BEEF-vdW run on tetragonal potassium bifluoride (remark: without LO-TO splitting) finished: highest phonon wavenumber at q = 0 (without LO–TO splitting) = 1286 1/cm; vs measured: highest zone-centre phonon = 1450 cm⁻¹ (infrared absorption between 90 and 293 K)
revPBE+D3 run on wurtzite beryllium oxide (P63mc) (remark: without LO-TO splitting) finished: highest phonon wavenumber at q = 0 (without LO–TO splitting) = 884 1/cm; vs measured: highest zone-centre phonon = 1097 cm⁻¹ (bromellite, Raman)
optB86b-vdW run on olivine lithium nickel phosphate (remark: without LO-TO splitting) finished: highest phonon wavenumber at q = 0 (without LO–TO splitting) = 1076 1/cm
vdW-DF-cx run on kyawthuite (BiSbO4) (C2/c) (remark: without LO-TO splitting) finished: highest phonon wavenumber at q = 0 (without LO–TO splitting) = 723 1/cm; vs measured: highest zone-centre phonon = 783 cm⁻¹ (powder, Raman)
rev-vdW-DF2 run on tetragonal yttrium phosphate (remark: without LO-TO splitting) finished: highest phonon wavenumber at q = 0 (without LO–TO splitting) = 1022 1/cm; vs measured: highest zone-centre phonon = 1058 cm⁻¹ (Raman)
rev-vdW-DF2 run on rock-salt sodium fluoride (Fm-3m) (remark: without LO-TO splitting) finished: highest phonon wavenumber at q = 0 (without LO–TO splitting) = 246 1/cm; vs measured: highest zone-centre phonon = 250.5 cm⁻¹
BLYP run on CsCl-type cesium bromide (Pm-3m) (remark: without LO-TO splitting) finished: highest phonon wavenumber at q = 0 (without LO–TO splitting) = 44 1/cm; vs measured: highest zone-centre phonon = 76.39 cm⁻¹ (measured phonon dispersion)
r2SCAN0 run on rock-salt TiN (Fm-3m) (remark: without LO-TO splitting) finished: highest phonon wavenumber at q = 0 (without LO–TO splitting) = 554 1/cm
r2SCAN0 run on cubic spinel cadmium chromite (remark: without LO-TO splitting) finished: highest phonon wavenumber at q = 0 (without LO–TO splitting) = 731 1/cm; vs measured: highest zone-centre phonon = 647 cm⁻¹ (cubic spinel, single crystal, 290 K, Raman scattering)
PET-MAD, harmonic, on a structure that the potential relaxed and DFT didn't run on rock-salt strontium oxide (Fm-3m) (remark: without LO-TO splitting) finished: highest phonon wavenumber at q = 0 (without LO–TO splitting) = 211 1/cm; vs measured: highest zone-centre phonon = 224.2 cm⁻¹ (TO mode)
vdW-DF3-opt2 run on rock-salt niobium carbide (Fm-3m) (remark: without LO-TO splitting) finished: highest phonon wavenumber at q = 0 (without LO–TO splitting) = 532 1/cm; vs measured: zone-centre TO phonon = 17 THz (zone-centre optical mode, TO and LO not distinguished)
PET-OMat, harmonic, on a structure that the potential relaxed and DFT didn't run on lithium hexafluorozirconate (Li2ZrF6) (P-31m) (remark: without LO-TO splitting) finished: highest phonon wavenumber at q = 0 (without LO–TO splitting) = 556 1/cm
RPBE run on YAG (YAG) (Ia-3d) (remark: without LO-TO splitting) finished: highest phonon wavenumber at q = 0 (without LO–TO splitting) = 814 1/cm; vs measured: highest zone-centre phonon = 857 cm⁻¹ (garnet, powder, 300 K, Raman spectroscopy)
r2SCAN+D3 run on terbium phosphate (TbPO4) (I41/amd) (remark: without LO-TO splitting) finished: highest phonon wavenumber at q = 0 (without LO–TO splitting) = 1062 1/cm; vs measured: highest zone-centre phonon = 1049 cm⁻¹ (zircon, single crystal, 298 K, highest Raman-active mode, B1g internal; 11 of 12 expected Raman modes observed, polarized Raman)
r2SCANh run on zinc-blende copper(I) bromide (remark: without LO-TO splitting) finished: highest phonon wavenumber at q = 0 (without LO–TO splitting) = 133 1/cm; vs measured: highest zone-centre phonon = 138 cm⁻¹ (single crystal, 80 K, Raman)
revTPSS run on bismuth telluroiodide (BiTeI) (P3m1) (remark: without LO-TO splitting) finished: highest phonon wavenumber at q = 0 (without LO–TO splitting) = 150 1/cm; vs measured: highest zone-centre phonon = 150 cm⁻¹ (trigonal layered ambient-pressure phase, single crystal, polarised Raman spectroscopy)
rVV10 run on Cs2SO4 (Pnma) (remark: without LO-TO splitting) finished: highest phonon wavenumber at q = 0 (without LO–TO splitting) = 1053 1/cm
LDA run on gallium arsenide (GaAs) (remark: without LO-TO splitting) finished: highest phonon wavenumber at q = 0 (without LO–TO splitting) = 269 1/cm; vs measured: highest zone-centre phonon = 269 cm⁻¹ (far-infrared ellipsometry)
PET-OMat, harmonic, on a structure that the potential relaxed and DFT didn't run on Ba2CuTeO6 (C2/m) (remark: without LO-TO splitting) finished: highest phonon wavenumber at q = 0 (without LO–TO splitting) = 635 1/cm
PBEsol run on tungsten ditelluride (WTe2) (Pmn21) (remark: without LO-TO splitting) finished: highest phonon wavenumber at q = 0 (without LO–TO splitting) = 237 1/cm
RPBE run on trippkeite (copper(II) metaarsenite) (remark: it relaxed far from the starting structure; without LO-TO splitting) finished: highest phonon wavenumber at q = 0 (without LO–TO splitting) = 730 1/cm; vs measured: highest zone-centre phonon = 806.4 cm⁻¹ (tetragonal trippkeite (schafarzikite type), 295 K, Raman spectroscopy)
optB88-vdW run on rock-salt AgBr (Fm-3m) (remark: without LO-TO splitting) finished: highest phonon wavenumber at q = 0 (without LO–TO splitting) = 83 1/cm; vs measured: highest zone-centre phonon = 79 cm⁻¹ (290 K, far-infrared reflection)
vdW-DF3-opt2 run on rock-salt calcium selenide (Fm-3m) (remark: without LO-TO splitting) finished: highest phonon wavenumber at q = 0 (without LO–TO splitting) = 184 1/cm; vs measured: highest zone-centre phonon = 168 cm⁻¹ (single crystal, infrared reflection)
MS2 run on wolframite-type magnesium tungstate (P2/c) (remark: without LO-TO splitting) finished: highest phonon wavenumber at q = 0 (without LO–TO splitting) = 920 1/cm; vs measured: highest zone-centre phonon = 916.8 cm⁻¹ (wolframite, 298 K, highest Raman-active mode, Ag; infrared modes not listed, Raman spectroscopy)